DFT results

Crystal & Symmetry & System & Theory & Calculated E$_{g}$^dir [eV] & experimental value \\
\hline
monoclinic In$_{2}$Sc$_{3}$N$_{5}$ & C2/m & in the Y$_{2}$Sc$_{3}$N$_{5}$ lattice & hybrid DFT (HSE06) & 2.458 & - \\
orthorhombic Al$_{2}$SiO$_{5}$ & Cmcm & - & hybrid DFT (HSE06) & 7.664 & Al2SiO5 (Pnma): band gap 9.1 eV (single crystal, XPS valence edge plus core-level electron energy loss onset) \\
orthorhombic GaAlN$_{2}$ & Pmmn & - & GW (G0W0@HSE06) & 4.265 & - \\
trigonal HgGeS & P3m1 & -1.2% (0001) biaxial strain & rVV10 & 1.423 & - \\
rhombohedral Li$_{2}$HfI$_{6}$ & R$\bar{3}$ & - & RS-DDH & 3.775 & - \\
Sr2Lu2Cu2Se3S3 & Cm & +3% uniaxial strain along [010], other dimensions held & HSE03+SOC & 2.141 & - \\
hexagonal BaPdO$_{3}$ & P6$_{3}$mc & - & DFT (r2SCAN) & 2.092 & - \\
orthorhombic InS & Pnnm & +1% (100) biaxial strain & hybrid DFT (HSE06) & 2.468 & unstrained InS (orthorhombic, Pnnm): smallest direct gap 2.58 eV (single crystal, 10 K, optical absorption) \\
monoclinic KInS & P2$_{1}$/m & +3% (001) biaxial strain, out-of-plane dimension fixed & r²SCAN+SOC & 1.634 & - \\
rhombohedral ZnAlAsS & R3m & -2.4% (0001) biaxial strain & LC-ωPBE & 6.980 & - \\
orthorhombic MgCd$_{3}$Te$_{4}$ & Pmm2 & - & hybrid DFT (HSE06) & 1.888 & - \\
trigonal Rb$_{6}$OTe$_{2}$ & P$\bar{3}$m1 & in the Cs$_{6}$OTe$_{2}$ lattice & r²SCAN+D3(BJ)-ATM & 1.629 & - \\